| compound | symmetry | system | method | remark | result | measured |
|---|---|---|---|---|---|---|
| NbTe3Se8 | C2/m | - | rVV10 | - | density of states within about 0.4 eV of the Fermi level 0.419 states/eV per atom; shear modulus (Hill average) 17.06 GPa; Young's modulus (Hill average) 44.01 GPa; highest zone-centre vibration of the computed cell 201.8 cm⁻¹; Poisson's ratio (Hill average) 0.290; longitudinal speed of sound in a polycrystal 3.215 km/s | - |
| AgGaSe2 | Amm2 | - | DFT (PBEsol) | - | density of states within about 0.4 eV of the Fermi level 0.225 states/eV per atom | - |
| Mg4Pt3AuAlGa | P1 | - | HSE06 hybrid DFT | - | density of states within about 0.4 eV of the Fermi level 0.264 states/eV per atom | - |
| ordered Ta0.5Nb1.5Ni | Amm2 | - | HSE06 hybrid DFT | - | density of states within about 0.4 eV of the Fermi level 0.636 states/eV per atom; highest zone-centre vibration of the computed cell 257.1 cm⁻¹; energy of mixing from Ta2Ni and Nb2Ni in the Fmmm structure -0.835 meV/atom | - |
| AlB2-type ZrB2 | P6/mmm | - | r2SCAN+rVV10 | - | density of states within about 0.4 eV of the Fermi level 0.100 states/eV per atom | - |
| ordered Zr1.5Ti0.5Pd | Amm2 | - | DFT-LDA | - | density of states within about 0.4 eV of the Fermi level 0.789 states/eV per atom | - |
| MnGa4 | Im-3m | external pressure of 2 GPa | DFT (PBEsol) | - | density of states within about 0.4 eV of the Fermi level 0.415 states/eV per atom; highest zone-centre vibration of the computed cell 360.3 cm⁻¹; largest spin moment on one atom 0.987 μB | MnGa4 (cubic PtHg4 type, Im-3m) at ambient pressure: ordered moment 0.8 μB (for Mn, 1.5 K, neutron powder diffraction) |
| La2Y2GePTe2 | P2/m | - | optPBE-vdW | - | density of states within about 0.4 eV of the Fermi level 0.331 states/eV per atom; energy of mixing from La4GePTe2 and Y4GePTe2 in the P2/m structure 24.71 meV/atom | - |
| NiPd3Zn4As4 | P-43m | - | HSEsol | - | density of states within about 0.4 eV of the Fermi level 0.253 states/eV per atom | - |
| Mn3ZnN antiperovskite | - | - | HSE06 hybrid DFT | - | density of states within about 0.4 eV of the Fermi level 0.302 states/eV per atom; spin polarisation near the Fermi level -18.95 %; largest spin moment on one atom 3.649 μB | ordered moment 1 μB (cubic, for Mn, 4.2 K, Mn II site) |
| Fe2CoNiPd4P4 | I-42m | shear strain of +6.75% between the [100] and [001] directions | DFT (PBEsol) | - | density of states within about 0.4 eV of the Fermi level 0.390 states/eV per atom; energy relative to the unstrained cell 9.183 meV/atom; shear stress 3.663 GPa | - |
| L10 FeCo | - | - | DFT (PBEsol) | - | density of states within about 0.4 eV of the Fermi level 0.896 states/eV per atom; spin polarisation near the Fermi level -65.77 %; highest zone-centre vibration of the computed cell 314.2 cm⁻¹; largest spin moment on one atom 2.696 μB | FeCo (Pm-3m): ordered moment 2.9 μB (for Fe, ordered alloy, neutron diffraction and magnetometer) |
| ordered LaW2Si0.5Ge1.5C | I4mm | - | rMS-RPBEl | - | density of states within about 0.4 eV of the Fermi level 0.448 states/eV per atom | - |
| TiWRhGa | Imm2 | - | r2SCAN meta-GGA | - | density of states within about 0.4 eV of the Fermi level 1.190 states/eV per atom; highest zone-centre vibration of the computed cell 233.4 cm⁻¹ | - |
| CaNi3Al2 | P6/mmm | - | DFT-LDA | - | density of states within about 0.4 eV of the Fermi level 0.441 states/eV per atom | - |
| MnFeGa2 | P4/mmm | - | HISS | doubtful: it relaxed to a cell whose proportions differ from the given one's by over 8% | density of states within about 0.4 eV of the Fermi level 0.248 states/eV per atom; spin polarisation near the Fermi level 1.60 %; largest spin moment on one atom 4.184 μB | - |
| FeCo2GaC | P4/mmm | - | DFT-LDA | - | density of states within about 0.4 eV of the Fermi level 1.054 states/eV per atom; spin polarisation near the Fermi level -16.51 %; largest spin moment on one atom 0.350 μB | - |
| Ca3YAl8 | P3m1 | - | r2SCAN meta-GGA | - | density of states within about 0.4 eV of the Fermi level 0.483 states/eV per atom | - |
| ordered Ni5Sn0.5Si0.5 | C2/m | - | r2SCAN+SOC | - | density of states within about 0.4 eV of the Fermi level 0.900 states/eV per atom; largest spin moment on one atom 0.445 μB; largest orbital moment on one atom, in size 0.027 μB | - |
| MgAlIn2 | F222 | - | r2SCAN meta-GGA | - | density of states within about 0.4 eV of the Fermi level 0.378 states/eV per atom; highest zone-centre vibration of the computed cell 210.7 cm⁻¹; energy of mixing from MgIn3 and MgAl3 in the I4/mmm structure 68.61 meV/atom | - |
| CrTiAs2 | P-3m1 | on the lattice of CrHfAs2 | HSE06 hybrid DFT | - | density of states within about 0.4 eV of the Fermi level 0.456 states/eV per atom; largest spin moment on one atom 3.559 μB | - |
| Bi4Se3 | R-3m | using the Sb4Se3 cell parameters | vdW-DF-cx | - | density of states within about 0.4 eV of the Fermi level 0.169 states/eV per atom | - |
| TiNiIn | P-62m | - | SG4 | - | density of states within about 0.4 eV of the Fermi level 0.736 states/eV per atom | - |
| TiAlNb2O8 | C222 | - | vdW-DF2 | - | density of states within about 0.4 eV of the Fermi level 0.609 states/eV per atom | - |